Calculated properties

Formula, Space group, System, expt., Method, Remark, Result
trigonal MgLaZn₂Ge₂, P3̄m1, -, -, DFT (PBEsol), -, bulk resistivity at room temperature 26.5 μΩ-cm
rhombohedral AlBP₂, R3m, P = 4 GPa, -, mBEEF, -, average volume per atom 15.3 Å^3/atom
tetragonal YOs₂Al₂B, P4/mmm, -, -, PET-OMat-S (machine-learned potential), -, C44 62.64 GPa; isotropic Poisson ratio (VRH) 0.248; aggregate compressional wave velocity VP 5.543 km s⁻¹; isotropic aggregate VS 3.208 km s⁻¹; ΘD (elastic) 419.4 K
CuAu-ordered CuAlSe₂, -, uniaxially strained by -0.8% along [110], -, vdW-DF-cx, -, lowest optical phonon frequency at Γ (imaginary shown as negative) 58.28 cm^-1
hexagonal YbHgSn, P6₃mc, (0001)-plane biaxial strain: -2%, -, r2SCAN+SOC, -, average volume per atom 24.9 Å^3/atom
VSi, P213, -, -, r2SCAN meta-GGA, -, density of states N(E) averaged over approximately EF ± 0.4 eV 0.537 states/eV per atom; frequency of the highest optical mode at Γ in the computed cell 473.9 cm^-1
AuCu5Ga2, I4/mmm, -, -, MACE-MPA-0 (machine-learned potential), without LO-TO splitting, highest Γ-point phonon frequency 219 cm^-1
B2 CoZr, Pm3̄m, -, "formation enthalpy = -71.6 kJ/mol (298 K, direct synthesis calorimetry)", DFT-LDA, not the ground state, formation energy from the elements -0.35 eV per atom